When Sr<sub>2</sub>MgH<sub>6</sub> [P-3m1, no. 164] (uniaxially strained by -1% along [11-20]) is calculated with PET-MAD-S 1.6+D3(BJ) (machine-learned potential), the E(ε) − E(0) is 0.348 meV per atom and the σ<sub>uniaxial</sub> (tensile > 0) is -0.946 GPa.
When MnNi<sub>2</sub>In<sub>3</sub> [P4/mmm, no. 123] (pressure: 1.5 GPa) is calculated with HSE06, the DOS near E<sub>F</sub> (about ±0.4 eV) is 0.294 states/eV per atom and the largest atomic spin magnetic moment is 4.351 Bohr magnetons.
We ran HSE06+D3 on C<sub>12</sub>H<sub>12</sub>N<sub>2</sub>O<sub>2</sub> [P-1, no. 2] (pressure: 3 GPa) and found that its V/N is 8.0 Å³/atom.
We ran HSE06 on InMnGaCl<sub>6</sub> [P312, no. 149] (↑↓↑↓ spin stacking of (0001) planes) and found that its magnetic moment is 0.00 μ_B/atom.
When ScTe (scandium monotelluride) [P6<sub>3</sub>/mmc, no. 194] (+0.75% (10-10) biaxial strain) is calculated with HSE06, the calculated E<sub>g</sub> is 0.00 eV.
Measurements on CuFeO2 (R-3m) find a bulk modulus of 148 GPa (powder, high-pressure X-ray diffraction). We ran SevenNet-0 (machine-learned potential) on CuFeO<sub>2</sub> (copper(I) ferrite) [C2/m, no. 12] (remark: doubtful) and found that its K<sub>0</sub> is 134 GPa.
When PbCd4S3Te2 [I4/mmm] is calculated with HSE06 (remark: doubtful: it includes the strain energy of another functional's geometry), the ΔE<sub>f</sub> is -0.45 eV per atom.
When Pb<sub>2</sub>CoNbO<sub>6</sub> [Fm-3m, no. 225] is calculated with PBEsol (remark: doubtful: the cells may be in different spin or electronic states, so their differences needn't come from the stated change), the V/N is 11.7 Å³/atom.
When WSi<sub>8</sub> [I4/mmm, no. 139] is calculated with HSEsol, the V/N is 13.6 Å³/atom.
When NpAsTe [P4/nmm] (+3% uniaxial strain along [001]) is calculated with r²SCAN, the DOS near E<sub>F</sub> (about ±0.2 eV) is 1.373 states/eV per atom, the spin polarization around the Fermi energy is 89.78 % and the largest atomic spin magnetic moment is 3.631 Bohr magnetons.
When Ti3TaC2N2 [R-3m] is calculated with PBEsol+DMFT, the maximum dynamically screened moment of a d shell in the paramagnetic state is 0.100 Bohr magnetons, the maximum equal-time d-shell moment is 1.483 Bohr magnetons and the quasiparticle mass renormalisation is 1.122.
We ran PBEsol on MgCd<sub>2</sub>Zn<sub>4</sub>Te<sub>7</sub> [R3m, no. 160] (pressure: 1 GPa) and found that its calculated direct band gap is 0.891 eV.
We ran r²SCAN+rVV10 on Ta<sub>2</sub>MoS<sub>4</sub>Se<sub>2</sub> [P-6m2, no. 187] (-3% (0001) biaxial strain) and found that its DOS near E<sub>F</sub> (about ±0.2 eV) is 0.527 states/eV per atom, its E(ε) − E(0) is 31.03 meV per atom and its ⟨σ<sub>∥</sub>⟩ (tension positive) is -8.358 GPa.
We ran vdW-DF-cx on Mo<sub>4</sub>SeTe<sub>7</sub> [Pm, no. 6] and found that its calculated direct band gap is 0.880 eV.
Experiment gives unstrained NiMoO4 (P2/c) a band gap of 1.7 eV (polycrystal, 295 K, optical reflectance edge). We ran PBEsol on wolframite-type NiMoO4 [P2/c] (-2% biaxial strain in the (001) plane) and found that its calculated E<sub>g</sub> is 0.00 eV.
We ran r²SCAN+SOC on Cs<sub>2</sub>MgBr<sub>2</sub>Cl<sub>2</sub> [I4/mmm, no. 139] and found that its V/N is 33.7 Å³/atom.
When Ta<sub>3</sub>W<sub>2</sub>Mo<sub>3</sub> [Immm, no. 71] (uniaxially strained by +1.6% along [010]) is calculated with PBEsol, the DOS near E<sub>F</sub> (about ±0.2 eV) is 0.462 states/eV per atom, the E(ε) − E(0) is 3.662 meV per atom and the σ<sub>uniaxial</sub> (tensile > 0) is 4.647 GPa.
We ran HSE06 on Mg<sub>3</sub>Zn<sub>5</sub>S<sub>8</sub> [R3m, no. 160] and found that its calculated direct band gap is 3.570 eV.
We ran r²SCAN on Pb5ZnSe6 [C2/m] (+3% uniaxial strain along [001]) and found that its electron effective mass is 0.19 m₀.
In experiments on InN (P63mc), the band gap is 0.7 eV (photoluminescence). When rock-salt indium mononitride [Fm-3m, no. 225] is calculated with HSEsol, the calculated direct band gap is 2.165 eV, the G<sub>VRH</sub> is 118.8 GPa, the VRH Young's modulus is 299.0 GPa, the elastic modulus C<sub>11</sub> is 326.2 GPa, the elastic modulus C<sub>12</sub> is 145.8 GPa and the elastic modulus C<sub>44</sub> is 142.9 GPa.
We ran PBEsol on CaCuSb<sub>2</sub> [P4/nmm, no. 129] and found that its V/N is 22.9 Å³/atom.
We ran HSE06 on Ti<sub>4</sub>SnSiC<sub>2</sub> [P-6m2, no. 187] (uniaxially strained by -0.5% along [11-20]) and found that its DOS near E<sub>F</sub> (about ±0.2 eV) is 0.309 states/eV per atom, its E(ε) − E(0) is 0.336 meV per atom and its σ<sub>uniaxial</sub> (tensile > 0) is -1.510 GPa.
When WIr2 [C2/m] is calculated with r²SCAN+rVV10, the DOS near E<sub>F</sub> (about ±0.2 eV) is 0.794 states/eV per atom.
When TlKS [Pnma] is calculated with SCAN, the orientationally averaged effective hole mass (harmonic average) is 1.863 m₀.